Calculated properties

## Ca2Sr2SiGe (Imma), +3% (001) biaxial strain, out-of-plane dimension fixed
DFT-HSE06 results
theoretical minimum direct band gap: 1.055 eV
strain energy per atom: 11.31 meV/atom
average in-plane stress (tensile positive): 1.848 GPa

## AlGaCaSe3Te (P1)
DFT-HSE06 results
theoretical minimum direct band gap: 3.098 eV
directionally averaged hole effective mass (harmonic mean): 0.887 m₀

## C4H4I2ZnN2 (Imma)
HSE06+D3(BJ) results
theoretical minimum direct band gap: 2.749 eV
directionally averaged hole effective mass (harmonic mean): 0.656 m₀

## In2Zn2O5 (P-3m1), on the lattice of Sc2Zn2O5
evGW0@r2SCAN results
theoretical minimum direct band gap: 2.807 eV

## BaTiSe3 (P3m1)
DFT-HSE06 results
theoretical minimum direct band gap: 1.288 eV
observed: BaTiSe3 (P31c): band gap = 0.2 eV (lowest absorption edge in polarised infrared transmission)

## SbS2 (C2/m), C2 starting geometry
r2SCAN+D3(BJ) results
theoretical minimum direct band gap: 1.644 eV

## C7H10O5 (P1), under 4 GPa
revPBE0 results
theoretical minimum direct band gap: 7.418 eV

## ZnAg2SiSe2Te2 (C2), +1% [100] uniaxial strain
DFT-HSE06 results
theoretical minimum direct band gap: 1.211 eV

## C2CdN2Se2 (C2/m), under 0.5 GPa
HSE06+D3(BJ) results
theoretical minimum direct band gap: 2.950 eV

## Hf3N4 (C2/m)
DFT-PBEsol results
theoretical minimum direct band gap: 0.904 eV
observed: Hf3N4 (I-43d): band gap = 2.05 eV (soft X-ray absorption and emission spectroscopy)

## InSn2TaO6 (Fm-3m)
DFT-HSE06 results
theoretical minimum direct band gap: 2.904 eV
median optical transition energy E_med: 6.238 eV

## tetragonal GaAgS2
WC results
theoretical minimum direct band gap: 0.958 eV
observed: band gap = 2.76 eV (chalcopyrite)

## NaBrF6 (R-3m)
DFT-PBEsol results
theoretical minimum direct band gap: 3.530 eV

## SnHgCd2Te4 (P1)
DFT-HSE06 results
theoretical minimum direct band gap: 1.395 eV
directionally averaged hole effective mass (harmonic mean): 0.384 m₀

## MoSr3O6 (C2/m), under 10 GPa
GW (G0W0@r2SCAN) results
theoretical minimum direct band gap: 4.308 eV
median optical transition energy E_med: 9.765 eV

## GeC (P3m1)
DSH results
theoretical minimum direct band gap: 4.456 eV

## ZnCd5SSe5 (P3m1), under biaxial strain of -2% in the (0001) plane
TM results
theoretical minimum direct band gap: 0.716 eV

## Cd2HgZn2Te5 (I-4m2)
GW (G0W0@r2SCAN) results
theoretical minimum direct band gap: 1.562 eV

## Ca2HgO3 (Immm)
M08-SO results
theoretical minimum direct band gap: 5.094 eV

## SnCd2Cu4SiS2Se6 (Cm), +1% [001] uniaxial strain
DFT-r2SCAN results
theoretical minimum direct band gap: 0.395 eV

## Ge2Si3 (Imma), under biaxial strain of -1% in the (010) plane
DFT-PBEsol results
remark: doubtful: the gap is so narrow that the bands may be crossed or inverted
theoretical minimum direct band gap: 0.138 eV

## ZnMg3CsPAs2 (Pmm2)
GAM results
theoretical minimum direct band gap: 1.122 eV

## Ti4K2O9 (C2/m), +1.2% [010] uniaxial strain
DFT-HSE06 results
theoretical minimum direct band gap: 4.953 eV
strain energy per atom: 1.090 meV/atom
longitudinal stress in uniaxial tension (+) or compression (−): 2.176 GPa
observed: unstrained Ti4K2O9 (C2/m): band gap = 3.54 eV (optical absorption edge)

## CoPSe (P21/c), under biaxial strain of -1.2% in the (100) plane
HSEsol results
theoretical minimum direct band gap: 1.514 eV